Computed values

Within GW (G₀W₀@HSE06), orthorhombic ordered Mg₀.₂Zn₀.₈Se₀.₈Te₀.₂ in Imm2 is found to have a calculated direct gap Eg,dir of 2.682 eV.
Within QSGW, MgGeO3 in P21/m is found to have a calculated direct gap Eg,dir of 7.754 eV. Experiment gives MgGeO3 (Pbca) an optical gap of 5.68 eV (polycrystal, 295 K, diffuse reflectance).
Within HSE06 hybrid DFT, monoclinic Rb₂GeCl₂Br₄ in C2/m is found to have a calculated direct gap Eg,dir of 2.041 eV.
Within HSE06 hybrid DFT, monoclinic Y₂Sc₃N₅ in C2/m is found to have a calculated direct gap Eg,dir of 1.700 eV.
CdZn5S4Se2 in P3m1 (+3.38% shear strain between [11-20] and [1-100]) was studied in PBEsol+D3(BJ), where its calculated direct gap Eg,dir equals 0.607 eV.
CuZn2AlS4 in I-42m was studied in DFT (PBEsol), where its calculated direct gap Eg,dir equals 1.699 eV.
Within SCAN, tetragonal Cs₂HgSnSe₄ in I4̄ is found to have a calculated direct gap Eg,dir of 1.238 eV.
Within HSE06 hybrid DFT, monoclinic ordered MgSe₀.₂₅Te₀.₇₅ in Pm is found to have a calculated direct gap Eg,dir of 2.913 eV.
monoclinic Li₃SiF₇ in Cm was studied in GW (G₀W₀@r2SCAN), where its calculated direct gap Eg,dir equals 12.30 eV.
monoclinic ordered Sr₀.₇₅Ca₀.₂₅Se₂ in P2 (+0.8% uniaxial strain along [001]) was studied in HSE06 hybrid DFT, where its calculated direct gap Eg,dir equals 1.461 eV, its E_strain equals 0.176 meV/atom and its uniaxial stress (tension positive) equals 0.233 GPa.
orthorhombic Mg₂MoO₅ in Cmcm was studied in r2SCAN0, where its calculated direct gap Eg,dir equals 4.466 eV.
Within HSE06 hybrid DFT, cubic WO₃ is found to have a calculated direct gap Eg,dir of 2.837 eV. Measurements on WO3 (P21/c) find a smallest direct gap of 3.5 eV (direct optical gap, photoelectrochemical).
rhombohedral Sb₂Se₂Te in R3̄m (-2% uniaxial strain along [0001]) was studied in HSE06+D3(BJ), where its calculated direct gap Eg,dir equals 0.456 eV.
Within BEEF-vdW, tetragonal Cu₂HgTiTe₄ in I4̄2m (remark: doubtful: the gap is so narrow that the bands may be crossed or inverted) is found to have a calculated direct gap Eg,dir of 0.146 eV.
Within DD-r2SCANH, rhombohedral ordered Mg₀.₄Zn₀.₆Se in R3m is found to have a calculated direct gap Eg,dir of 3.232 eV.
Within r2SCAN meta-GGA, monoclinic ordered Sn₀.₂₅Si₀.₇₅ in Cm (-1.5% biaxial strain in the (001) plane) is found to have a calculated direct gap Eg,dir of 0.742 eV.
brookite TiO₂ (+1.6% uniaxial strain along [001]) was studied in HSE06 hybrid DFT, where its calculated direct gap Eg,dir equals 3.894 eV. In the lab, unstrained TiO2 (brookite, Pbca) shows a band gap of 3.1 eV.
Within PBE0, In4Al2PBi5 in P3m1 (on the lattice of In4Al2PSb5) (remark: doubtful) is found to have a calculated direct gap Eg,dir of 0.187 eV.
Within GW (G₀W₀@PBEsol), tetragonal Mg₂NF in I4₁/amd (+2% biaxial strain in the (110) plane) is found to have a calculated direct gap Eg,dir of 3.932 eV.
Within HSE06 hybrid DFT, BeO in I4/m is found to have a calculated direct gap Eg,dir of 8.352 eV. Experimentally, BeO (wurtzite, P63mc) has a band gap of 10.5 eV (approximate value).
tetragonal Ag₂MgSiTe₄ in I4̄2m was studied in HSE06 hybrid DFT, where its calculated direct gap Eg,dir equals 1.428 eV.
Within DFT-LDA, tetragonal MgCd₂S₃ in I4̄m2 (+1.5% uniaxial strain along [001]) is found to have a calculated direct gap Eg,dir of 1.576 eV.
Within HSE06 hybrid DFT, rhombohedral Ag₂GeTeO₆ in R3 (on the lattice of Ag2SiTeO6) is found to have a calculated direct gap Eg,dir of 2.350 eV.
monoclinic K₅AuI₄ in C2/m was studied in HSE06 hybrid DFT, where its calculated direct gap Eg,dir equals 3.935 eV.
Within DD-RSH-CAM, NaTaOCl4 in C2 (-0.8% biaxial strain in the (100) plane) is found to have a calculated direct gap Eg,dir of 5.257 eV.
tetragonal Sc₃YAlN₅ in I4mm was studied in DFT (PBEsol) (remark: doubtful: the gap is so narrow that the bands may be crossed or inverted), where its calculated direct gap Eg,dir equals 0.065 eV.
tetragonal Cs₄RbCuO₂S in P4/mmm was studied in HSE06 hybrid DFT, where its calculated direct gap Eg,dir equals 2.155 eV.
hexagonal ordered Si₀.₅Ge₀.₅ in P6̄m2 (+1% biaxial strain in the (0001) plane) was studied in r2SCAN meta-GGA, where its calculated direct gap Eg,dir equals 0.649 eV.
Zn3SSe2 in I-4m2 (+1.6% biaxial strain in the (001) plane) was studied in GW (G₀W₀@r2SCAN), where its calculated direct gap Eg,dir equals 2.711 eV.
rhombohedral Cd₂HfSnO₆ in R3 (-1.5% biaxial strain in the (0001) plane) was studied in DFT (PBEsol), where its calculated direct gap Eg,dir equals 2.031 eV.
Within HSE06 hybrid DFT, trigonal Li₆NCl₃ in P3̄m1 is found to have a calculated direct gap Eg,dir of 3.335 eV.
trigonal Pb₂ZnI₆ in P3̄1m was studied in SCAN+rVV10, where its calculated direct gap Eg,dir equals 2.665 eV.